Compound, Symmetry, experiment, Theory, Result
Bi2Mo2O9, P21/c, -, revTPSS, lattice constant a 11.879 Å; lattice constant b 10.860 Å; lattice constant c 16.827 Å; cell angle β 134.51 degrees
pyrite-type NiSe2, Pa-3, a = 5.96 Å (pyrite), r2SCAN, lattice constant a 6.034 Å
Li2O, Fm-3m, a = 4.628 Å (antifluorite), r²SCAN+D4, lattice constant a 4.560 Å
K2B4O7, P-1, -, PBE0, lattice constant a 6.508 Å; lattice constant b 9.697 Å; lattice constant c 10.436 Å; cell angle α 89.15 degrees; cell angle β 77.39 degrees; cell angle γ 78.95 degrees
CaZn2, Imma, "a = 4.591, b = 7.337, c = 7.667 Å (on the paper's own axes)", PBE, lattice constant a 4.587 Å; lattice constant b 7.368 Å; lattice constant c 7.568 Å
cubic perovskite CaTiO3, -, a = 3.81 Å (E2_1 (perovskite type)), r²SCAN0, lattice constant a 3.827 Å
bowieite (Rh2S3), -, "a = 8.462, b = 5.985, c = 6.138 Å (diffraction, on the paper's own axes)", LDA, lattice constant a 8.363 Å; lattice constant b 5.925 Å; lattice constant c 6.055 Å
TmPt2, Fd-3m, a = 7.556 Å (diffraction), PBE+D3, lattice constant a 7.563 Å
NaSc(SeO3)2, Pnma, "a = 12.807, b = 5.465, c = 8.141 Å (298 K, diffraction, on the paper's own axes)", r²SCANh, lattice constant a 12.777 Å; lattice constant b 5.479 Å; lattice constant c 8.133 Å
LiGaO2, Pna2_1, "a = 5.395, b = 6.367, c = 5.005 Å (diffraction, on the paper's own axes)", SCAN, lattice constant a 5.386 Å; lattice constant b 6.348 Å; lattice constant c 5.001 Å
Co2TiGa, Fm-3m, a = 5.85 Å, r²SCAN+D3, lattice constant a 5.784 Å
B2 ScRu, Pm-3m, a = 3.203 Å (experimental lattice constant quoted from earlier work), B3LYP, lattice constant a 3.221 Å